Experiment gives SnTe (Fm-3m) a shear modulus of 19.7 GPa (ultrasonic pulse echo) and a Young's modulus of 51.2 GPa (ultrasonic pulse echo). r2SCAN gives α-tin telluride a shear modulus of 20 GPa and a Young's modulus of 50 GPa.

r2SCAN predicts that GeSiTe3 (space group P-31m) has a density of 5.32 g/cm³, an energy above competing phases of 27 meV/atom, a cohesive energy of 3.13 eV/atom and a states at Fermi level of 0.48 per eV per atom.

HSE06 predicts that Cd$_2$SnGeAs$_4$ (space group I$\bar{4}$, #82) has a theoretical least direct gap of 0.41 eV.

r2SCANh predicts that Bi$_{23}$Ge$_2$AsO$_{40}$ (space group P1, #1) has a theoretical band gap with spin-orbit coupling of 3.30 eV, a density of 8.97 g/cm³ and an energy above competing phases of 5 meV/atom.

G₀W₀@r2SCAN gives Cd$_4$BeTe$_5$ (space group R3m, #160) a theoretical band gap by G0W0 of 2.01 eV.

the study of doping limits (r2SCAN, against HSE06's band edges) gives CuHgInTe$_3$ (space group C222$_1$, #20) a p-type doping limit above the valence-band top of 0.02 eV and a n-type doping limit below the conduction-band bottom of 0.006 eV.

r2SCAN+U gives Fe$_7$In(PO$_4$)$_8$ (space group P1, #1) a density of 2.77 g/cm³ and an energy above competing phases of 42 meV/atom.

r2SCAN+U gives Hf$_2$MoO$_6$ (space group P$\bar{1}$, #2) a density of 9.06 g/cm³ and an energy above competing phases of 76 meV/atom.

r2SCAN, without spin-orbit coupling, over all directions predicts that Au2GeO3 (space group P212121) has a mean electron mass of 0.71 m_e.

r2SCAN gives YAlGeO$_5$ (space group Pbam, #55) a density of 5.27 g/cm³, an energy above competing phases of -19 meV/atom and a cohesive energy of 6.24 eV/atom.

r2SCAN, harmonic gives AgHg$_2$BS$_4$ (space group I$\bar{4}$2m, #121) a lowest optical phonon at Γ (negative if imaginary) by r2SCAN of 8 cm⁻¹, a highest phonon at Γ without the LO shift by r2SCAN of 589 cm⁻¹, a lowest phonon among the waves that double the cell (negative if imaginary) by r2SCAN of 17 cm⁻¹, a most imaginary phonon (negative, or 0 if there is none) by r2SCAN of 0 cm⁻¹, a top of the phonon spectrum by r2SCAN of 624 cm⁻¹ and a mean phonon frequency by r2SCAN of 223 cm⁻¹.

Measurements on ZnGa2Se4 (I-42m) find a bulk modulus of 47 GPa (defect stannite, powder, 300 K, high-pressure X-ray diffraction). r2SCAN gives defect stannite ZnGa2Se4 (space group I-42m) a bulk modulus of 46 GPa.

r2SCAN predicts that Ca$_3$MgIn$_2$ (space group Cmmm, #65) has a theoretical band gap of 0.0 eV.

r2SCAN+rVV10 predicts that a neutral Se vacancy in In2GeSe4 (space group C2/m) (Se-rich) has a defect formation energy of 1.6 eV.

r2SCAN predicts that Y2Co2Si2C (space group C2/m) has a volume of 15 Å³/atom.

GW (G₀W₀@r2SCAN) gives Bi$_2$GeSe$_4$ (space group R3m, #160) (start: r²SCAN) a theoretical band gap of 0.4 eV.

an optimally tuned hybrid (PBE-based, with a spin-orbit correction) gives SnGeO$_4$ (space group I4$_1$md, #109) a theoretical excess of the least direct gap over the band gap, by the optimally tuned hybrid of 0.00 eV.

r2SCAN predicts that Ni$_4$Cu$_5$ (space group I4/mmm, #139) has a density of 9.28 g/cm³, an energy above competing phases of 44 meV/atom, a cohesive energy of 4.19 eV/atom and a states at Fermi level of 0.59 per eV per atom.

r2SCAN predicts that CaLa$_2$SnO$_6$ (space group R$\bar{3}$, #148) has a net moment of 0.0 μB/atom.

r2SCAN with the RPA's correction gives the point defect V$_{O}^{0}$ in beta-dicalcium silicate an energy of a vacancy of O with the RPA's correction of 6.08 eV.

r2SCAN+rVV10 predicts that lanthanum dititanate (space group Cmc2$_1$, #36) has a shear modulus of 76 GPa and a Young's modulus of 196 GPa.

r2SCAN+rVV10 gives K2B2S7 (space group C2/c) a density of 2.22 g/cm³, an energy above competing phases of -19 meV/atom and a cohesive energy of 4.05 eV/atom.

r2SCANh predicts that Ag24ReP23S24 (space group P1) has a volume of 21 Å³/atom.

r2SCAN gives La$_3$Cu$_4$ (space group Cmcm, #63) a root-mean-square Fermi velocity of 2.91 10⁵ m/s, a plasma frequency along a of 2.79 eV, a plasma frequency along b of 2.82 eV and a plasma frequency along c of 2.94 eV.